{"formula": "AgSc31Se32S16", "sg": "P1", "xc": "r²SCANh", "energy of formation [eV per atom]": -2.01}
{"formula": "MgCd2BeS4", "sg": "I-4", "xc": "r²SCAN+rVV10", "calculated band gap [eV]": 2.77}
{"formula": "AlTe (aluminum monotelluride)", "sg": "P6_3/mmc, no. 194", "xc": "r²SCAN+rVV10", "density [g/cm³]": 4.09, "energy above competing phases [meV/atom]": 2, "cohesive energy [eV/atom]": 3.56}
{"formula": "Co8TaSe18(0001)", "sg": "R-3m, no. 166", "case": "no spin", "xc": "r²SCAN+rVV10", "work function [eV]": 5.57}
{"formula": "Na4Bi3TaO12(0001)", "sg": "R-3, no. 148", "xc": "r²SCAN", "ionization potential [eV]": 5.86}
{"formula": "Ca5Tc6O24", "sg": "C2, no. 5", "xc": "r²SCAN", "shear modulus [GPa]": 31, "Young's modulus [GPa]": 79}
{"formula": "CuIn2VSe4", "sg": "C2, no. 5", "xc": "r²SCAN+rVV10", "density [g/cm³]": 5.45, "energy above competing phases [meV/atom]": 194, "cohesive energy [eV/atom]": 3.66}
{"formula": "CsGaSe3", "sg": "R-3, no. 148", "xc": "r²SCAN+rVV10", "energy of formation [eV per atom]": -0.89}
{"formula": "BiAl(BO3)2", "sg": "R-3, no. 148", "xc": "r²SCAN", "net moment [μB per atom]": 0.00}
{"formula": "BaPa2O6", "sg": "Pnma", "xc": "r²SCAN", "volume [Å³ per atom]": 17.4}
{"formula": "FeB-type hafnium monosilicide", "xc": "r²SCAN", "shear modulus [GPa]": 103, "Young's modulus [GPa]": 255}
{"formula": "Ba15BiCu8W8O48", "sg": "Pm", "xc": "r²SCAN+U", "shear modulus [GPa]": 57, "Young's modulus [GPa]": 147}
{"formula": "Lu2O2(CO3) (lutetium oxycarbonate)", "sg": "Cmcm, no. 63", "xc": "DD-RSH-CAM with spin-orbit coupling", "calculated band gap [eV]": 8.05}
{"formula": "CoAl3(20-1)", "sg": "C2/m, no. 12", "case": "no spin", "xc": "r²SCAN", "surface energy [J/m²]": 1.69}
{"formula": "SrBe3O4", "sg": "P-62c, no. 190", "xc": "HSE06", "calculated least direct gap [eV]": 5.73}
{"formula": "rhombohedral LAO", "case": "neutral vacancy on the O sublattice (V_O)", "xc": "PBEsol", "change of the net moment by a vacancy [μB]": 0.00}
{"formula": "Ti5Os8Ge3", "sg": "Pm-3m", "case": "(210) surface", "xc": "r²SCAN", "remark": "may be polar", "surface energy [J/m²]": 2.96}
{"formula": "y-yttrium pyrosilicate", "xc": "r²SCAN+rVV10", "shear modulus [GPa]": 63, "Young's modulus [GPa]": 161, "experiment": "Y2Si2O7 (C2/m): shear modulus 65 GPa; Y2Si2O7 (beta (type C), C2/m): Young's modulus 188 GPa (ceramic, 300 K, nanoindentation)"}
{"formula": "B4AsP3", "sg": "P-43m, no. 215", "xc": "r²SCAN+rVV10", "net moment [μB per atom]": 0.00}
{"formula": "Mo3O8", "sg": "P2_1, no. 4", "xc": "r²SCAN+U", "density [g/cm³]": 3.89, "energy above competing phases [meV/atom]": 7}
{"formula": "WS4", "sg": "C2/c, no. 15", "xc": "HSE06", "calculated band gap [eV]": 1.88}
{"formula": "CoTi3O7", "sg": "P-1, no. 2", "xc": "HSE06", "calculated band gap [eV]": 3.15}
{"formula": "YRu3O9", "sg": "Cmc2_1, no. 36", "xc": "HSE06", "calculated band gap [eV]": 0.78}
{"formula": "ScNi3Cu2", "sg": "R3m, no. 160", "xc": "r²SCAN", "density [g/cm³]": 7.74, "energy above competing phases [meV/atom]": 13, "cohesive energy [eV/atom]": 4.55, "states at Fermi level [per eV per atom]": 0.51}